crystal; symmetry; case; functional; remark; calculated band gap [eV]; expt.
ordered ZnS0.25Se0.5Te0.25; Amm2; -; MS0; -; 1.02; -
AlNaCs2H6; Fm-3m; -; DD-RSH-CAM; -; 4.31; -
ZnZrO3; Pnma; -; M11; -; 11.02; -
KGaSi; P-6m2; -; PBEsol0; -; 1.12; -
ordered AgIn0.5Ga0.5SeTe; C2; +3% biaxial (001) strain at constant perpendicular cell length; TASK; -; 1.07; -
In3AlP4; R3m; -; DD-PBE0; -; 1.74; In3AlP4 (alloy, P63mc): band gap 2.05 eV (nanostructure, 300 K, cathodoluminescence)
ZrCoZn; Cmcm; +1.6% uniaxial strain along [001], other dimensions held; PBEsol; -; 0.00; -
PbHfGe2O8; Cmmm; in the HfSnGe2O8 lattice; r2SCAN0; -; 4.08; -
Al4Te3SeAt4; P1; at 2 GPa; DD-PBE0; -; 1.90; -
Al3MgBa; I-4m2; under uniaxial strain of -1% in the [100] direction; HSE06; -; 0.00; -
TiMnSb; P4/nmm; -; PBEsol; -; 0.00; -
Ru2LaSi2N; I4/mmm; under uniaxial strain of +1.5% in the [110] direction; HSE06; -; 0.00; -
PdPt2Bi2; R-3m; -; HSE06; -; 0.00; -
PtMn2Mo; P4/mmm; in the CrMn2Pt lattice; optB88-vdW; doubtful; 0.00; -
orthorhombic FeS2; -; at a pressure of 2 GPa; PBEsol+DMFT; -; 0.89; -
WAu2S4; I-42m; in the Ag2WS4 lattice; LDA; -; 0.44; -
ZnSe; Pmmn; -; HSE06; -; 2.40; ZnSe (F-43m): band gap 2.8 eV (0 K)
ZrS3; P21/m; -; r2SCAN+rVV10; -; 1.43; optical gap 2.0 eV (rounded literature value)
V2CGe; P63/mmc; under +3.38% shear between [1-100] and [11-20]; HSE06; -; 0.00; unstrained V2CGe (MAX phase, P63/mmc): band gap 0 eV (a metal, no gap)
Y2MnZnC; P4/mmm; -; HSE06; doubtful: it relaxed to a cell whose proportions differ from the given one's by over 8%; 0.00; -
AgRb3Cs2O2Te; Pmm2; -; GAM; -; 0.86; -
Ga2AuTi; P4/mmm; in the TiAuAl2 lattice; HSE06; -; 0.00; -
Cs4Cu4Te3Se; Cm; -3% uniaxial strain along [100]; DD-r2SCANH; -; 3.31; -
LaPdCuZn; R3m; -3.6% biaxial strain in the (11-20) plane, other dimensions held; HSE06; -; 0.00; -
LaBr2; R3m; biaxially strained by -1.2% in the (0001) plane; r2SCAN+D4; -; 0.00; -
V5Ge; Cmmm; at 5 GPa; PBEsol; -; 0.00; -
Pt3HfMg2; P4/mmm; -; HSE06; -; 0.00; -
Ca2SrNP; P4/mmm; -; HSE06; -; 1.18; -
SiO2; Ama2; -; r2SCAN+rVV10; -; 6.18; SiO2 (amorphous, fused silica): band gap 9.0 eV (298 K)
NbZrAs; I4/mmm; biaxially strained by -0.8% in the (001) plane; AM05; -; 0.00; -
Al2O3; R3m; biaxially strained by +1.2% in the (10-10) plane; M06-SX; -; 6.53; unstrained Al2O3 (R-3c): band gap 9.0 eV
B1 CdSe; -; biaxially strained by -1% in the (001) plane; optB86b-vdW; -; 0.00; unstrained CdSe (hexagonal, P63mc): band gap 1.75 eV (293 K)